Simulation summary

crystal, space group, method, volume [Å3/atom], experimental value
Be₃AlC₂, P6₃/mmc, DFT-r2SCAN, 8, -
Rb₂CaFeF₆, Immm, r²SCAN+U, 16, -
TlInCl₂, P2₁/m, r²SCAN+rVV10, 29, -
Ba2MgP2, Cmc21, DFT-HSE06, 30, -
Zr₆Pt₁₆Si₇, Fm-3m, DFT-r2SCAN, 16, -
Sr₂ThP₂, R-3m, DFT-PBE, 33, -
Si(CN)Br₃, R3m, r²SCAN+D4, 32, -
MoRh₅IrB₃, Cmc2₁, DFT-r2SCAN, 12, -
Rh₂SbTe₂, C2/m, r²SCAN+rVV10, 22, -
Zr₂N₂Se, P-3m1, DFT-r2SCAN, 15, -
zirconium carbosulfide MAX phase, -, DFT-r2SCAN, 15, volume 15.12 Å³/atom (diffraction)
chromium(II) chloride (CrCl₂), I4/mcm, r²SCAN+U+rVV10, 24, CrCl2 (Pnnm): volume 23.00 Å³/atom (diffraction)
thallium pyrovanadate (Tl₄V₂O₇), P-3m1, DFT-PBE, 19, "volume 18.17 Å³/atom (293 K, diffraction)"
MnFeGaS₄, I-4, DFT-r2SCAN, 21, -
TlCu₂F₅, C2/c, DFT-r2SCAN, 14, -
Si2O3(SO4), C2, DFT-HSE06, 15, -